DFT results

Crystal	Symmetry	Case	Functional	Remark	Result	experiment
orthorhombic ordered Sn$_{0.5}$Ge$_{0.25}$Si$_{0.25}$O$_2$	Cmmm	-0.5% (010) biaxial strain	LAK	-	theoretical band gap 2.61 eV	-
monoclinic Al1 Ga1 O8 Sc2 Si1	Cm	-	PBEsol	-	energy of formation -2.85 eV per atom	-
rhombohedral Bi2 Ga1 O6 Sc1	R$\bar{3}$	-2% (0001) biaxial strain	PBEsol	-	lattice constant a 5.560 Å; lattice constant c 13.72 Å; density 8.526 g/cm³; mean distance to the nearest neighbour 2.061 Å; shortest distance from O to its first shell of neighbours 1.972 Å; longest distance from O to its first shell of neighbours 2.072 Å	-
rhombohedral Ca5 Hf1 Mn4 O15	R$\bar{3}$m	-	r²SCAN	-	net moment 0.00 μB per atom	-
Ta2NbN3	Imm2	Imm2 order with 42% unlike pairs	r²SCAN	doubtful: it includes the strain energy of another functional's geometry	energy of formation -1.32 eV per atom	-
orthorhombic Sb$_2$Se$_3$	-	-2.25% (100) biaxial strain	r2SCAN+D3(BJ)	-	volume 27.0 Å³ per atom	unstrained Sb2Se3 (Pnma): volume 26.92 Å³/atom (diffraction)
monoclinic O4 Ti1 V1	Pc	uniaxial strain ε = -2.25% along [010]	PET-OMat-S (machine-learned potential)	-	volume 10.5 Å³ per atom	-
Mo1 S1 Se1	-	two-dimensional (2D) nanosheet, biaxial in-plane strain ε = +1.5%	LDA	-	theoretical band gap 1.23 eV	-